compound & space group & case & method & cell volume per atom [Å³ per atom] & observed \\
\hline
HfTaMo$_{2}$Ge$_{2}$ & P4mm & - & hybrid DFT (HSE06) & 16.6 & - \\
V$_{5}$W$_{2}$ & R$\bar{3}$m & - & PET-MAD-S 1.6 (machine-learned potential) & 14.2 & - \\
CClN & R3m & - & r2SCAN+D3(BJ)+SOC & 19.5 & CClN (Pmmn): volume 21.63 Å³/atom (diffraction) \\
divanadium pentasulfide (V$_{2}$S$_{5}$) & Pmmn & - & r2SCAN+D3(BJ) & 24.5 & - \\
UCuP2 & I4/mmm & +1.5% biaxial strain in the (001) plane & PET-OMat-S (machine-learned potential) & 16.7 & - \\
InScZnO$_{4}$ & R3m & -2% biaxial strain in the (0001) plane & DFT (r2SCAN) & 12.4 & - \\
Pb$_{6}$S$_{2}$SeTe$_{3}$ & Pmmm & +1.5% biaxial strain in the (001) plane & hybrid DFT (HSE06) & 32.0 & - \\
MnNi$_{2}$InN & P4/mmm & - & MACE-MPA-0 (machine-learned potential) & 12.2 & - \\
L11 PtCu & R-3m & +0.8% biaxial strain in the (10-10) plane & DFT (r2SCAN) & 13.8 & - \\
La$_{4}$IrO$_{7}$ & C2/m & -4.5% uniaxial strain along [010] & DFT-PBEsol & 14.9 & - \\
Ti6Fe5Al & Immm & - & SevenNet-0 (machine-learned potential) & 13.4 & - \\
MnCrSi$_{2}$ & P2$_{1}$ & - & PET-OMat-S (machine-learned potential) & 11.9 & - \\
MgRuIn & Amm2 & -2.4% biaxial strain in the (001) plane & PET-MAD-S 1.6 (machine-learned potential) & 16.5 & - \\
HfSeH$_{2}$ & R3m & - & vdW-DF2 & 13.0 & - \\
YPo & Fm-3m & - & hybrid DFT (HSE06) & 31.4 & volume 30.53 Å³/atom (diffraction) \\
KTlInTiCl$_{6}$ & R3 & +1% biaxial strain in the (11-20) plane & hybrid DFT (HSE06) & 31.3 & - \\